According to LDA, Zn incorporated on the Al sublattice (Zn_Al) (next to 2 Ir and 6 Rh) in IrRh5Al6 (C2/m) (1 in every 18 substituted) has a DOS within ~0.4 eV of E_F of 0.300 states/eV per atom. According to r2SCAN+D3(BJ), Cd incorporated on the Zn sublattice (Cd_Zn) in CaRhZn (C2/m) (1 in every 12 substituted) has a DOS within ~0.4 eV of E_F of 0.527 states/eV per atom. According to r2SCAN+SOC, Ta4AlC3 (P63/mmc) has a DOS within ~0.4 eV of E_F of 0.299 states/eV per atom. At the TM level, TaW4Ge2Si8 (I4/mmm) shows a DOS within ~0.4 eV of E_F of 0.185 states/eV per atom. At the SOGGA level, Li incorporated on the Ag sublattice (Li_Ag) (12-fold site) in Sr2Pt5Ag5 (Pmmm) (1 in every 10 substituted) shows a DOS within ~0.4 eV of E_F of 0.391 states/eV per atom. At the HSE12s level, ordered Hf0.5Ti1.5C (P-3m1) shows a DOS within ~0.4 eV of E_F of 0.573 states/eV per atom. According to PBEsol, Fe incorporated on the Rh sublattice (Fe_Rh) in ScRhCu2 (P4/mmm) (1 in every 8 substituted) has a DOS within ~0.4 eV of E_F of 0.239 states/eV per atom. According to rVV10, neutral Se on the S site (Se_S) (site 3 of 3) in ordered SnS0.75Se0.25Te (P3m1) (36 atoms/cell) has a DOS within ~0.4 eV of E_F of 0.493 states/eV per atom. At the HSE06 level, AuSnSb (P213) shows a DOS within ~0.4 eV of E_F of 0.335 states/eV per atom. At the optB86b-vdW level, Ir incorporated on the Rh sublattice (Ir_Rh) in TiRhAl5 (P4/mmm) (1 in every 4 substituted) shows a DOS within ~0.4 eV of E_F of 0.414 states/eV per atom. According to r2SCAN, Ta incorporated on the Hf sublattice (Ta_Hf) (site 1 of 2) in HfZrTiN3 (P-6m2) (1 in every 8 substituted) has a DOS within ~0.4 eV of E_F of 0.294 states/eV per atom. In the lab, Co0.4Ni0.6 (alloy, Fm-3m) shows a Young's modulus of 199.07 GPa (film, electrodeposited). At the PBEsol level, Co2Ni3 (I4/mmm) (remark: doubtful: it relaxed to a cell whose proportions differ from the given one's by over 8%) shows a DOS within ~0.4 eV of E_F of 1.145 states/eV per atom, a spin polarisation near the Fermi level of -66.28 %, a G_H of 122.5 GPa, a Young's modulus (Voigt–Reuss–Hill average) of 313.3 GPa, an elastic stiffness constant C11 of 448.1 GPa and an elastic stiffness constant C12 of 84.78 GPa. According to PBEsol, In substituting for Pd (site 2 of 4) in Y2Pd9Te (P4/mmm) (1 in 36) has a DOS within ~0.4 eV of E_F of 0.427 states/eV per atom. According to HSE06, Au incorporated on the Pt sublattice (Au_Pt) (site 2 of 2) in V5Pt4Pd (P4/mmm) (doped with 25% gold) has a DOS within ~0.4 eV of E_F of 0.482 states/eV per atom. At the HISS level, Ti3Co5B2 (P4/mbm) shows a DOS within ~0.4 eV of E_F of 0.257 states/eV per atom. According to optPBE-vdW, Nb2PtNi (P4/mmm) has a DOS within ~0.4 eV of E_F of 0.752 states/eV per atom. According to vdW-DF, W2NiCuAl4 (Pmmm) has a DOS within ~0.4 eV of E_F of 0.470 states/eV per atom. At the PBEsol level, a neutral Al vacancy defect (Va_Al) in V6AlSn (Pm-3) (32 atoms/cell) shows a DOS within ~0.4 eV of E_F of 1.343 states/eV per atom. According to MS2, neutral Cr on the Ru site (Cr_Ru) in Cr2Ru (Fd-3m) (24 atoms/cell) has a DOS within ~0.4 eV of E_F of 0.929 states/eV per atom. According to r2SCAN+SOC, B incorporated on the C sublattice (B_C) in TaMoC2 (P-3m1) (1 in every 18 substituted) has a DOS within ~0.4 eV of E_F of 0.575 states/eV per atom. At the optPBE-vdW level, neutral S on the P site (S_P) in Y6SnP2S3 (P-1) (36 atoms/cell) shows a DOS within ~0.4 eV of E_F of 0.335 states/eV per atom. According to vdW-DF-cx, Na5CuN2 (I4/mmm) has a DOS within ~0.4 eV of E_F of 0.469 states/eV per atom. At the HSE06 level, a neutral Al-on-Ca antisite (12-fold site) in Ca3Ga4Al2 (C2/m) (27-atom cell) shows a DOS within ~0.4 eV of E_F of 0.320 states/eV per atom. According to BEEF-vdW, Nb14MoRh (P4/mmm) has a DOS within ~0.4 eV of E_F of 1.075 states/eV per atom. According to r2SCAN+SOC, Ge incorporated on the Mo sublattice (Ge_Mo) (6-fold site) in Mo3B2 (P4/mbm) (doped with 16.7% germanium) has a DOS within ~0.4 eV of E_F of 0.459 states/eV per atom. At the r2SCAN level, SmRh (Pm-3m) shows a DOS within ~0.4 eV of E_F of 2.333 states/eV per atom, a spin polarisation near the Fermi level of 77.36 %, a G_H of 19.97 GPa, a Young's modulus (Voigt–Reuss–Hill average) of 55.53 GPa, an elastic stiffness constant C11 of 97.74 GPa and an elastic stiffness constant C12 of 77.84 GPa. At the PBEsol level, Ga incorporated on the Si sublattice (Ga_Si) (site 6 of 6) in Si3C4 (Imm2) (doped with 16.7% gallium) shows a DOS within ~0.4 eV of E_F of 0.128 states/eV per atom. At the HSE06 level, Y6InTe5 (C2/m) shows a DOS within ~0.4 eV of E_F of 0.362 states/eV per atom. At the r2SCAN level, As incorporated on the P sublattice (As_P) in Y2PTe (R-3m) (doped with 25% arsenic) shows a DOS within ~0.4 eV of E_F of 0.347 states/eV per atom. When MnTe2 (Pa-3) is measured, the ordered moment is 4.28 μB (for Mn, at 4 K). According to PBEsol, MnTe2 (Pa-3) has a DOS within ~0.4 eV of E_F of 0.868 states/eV per atom, a spin polarisation near the Fermi level of -77.91 % and a maximum local spin moment of 1.179 Bohr magnetons. According to OFR2, BaLaAu2Zn2 (P-3m1) has a DOS within ~0.4 eV of E_F of 0.745 states/eV per atom. According to PBEsol, a neutral vanadium vacancy defect (Va_V) (6-fold site) in V3C2Si (P63/mmc) (48 atoms/cell) has a DOS within ~0.4 eV of E_F of 0.622 states/eV per atom.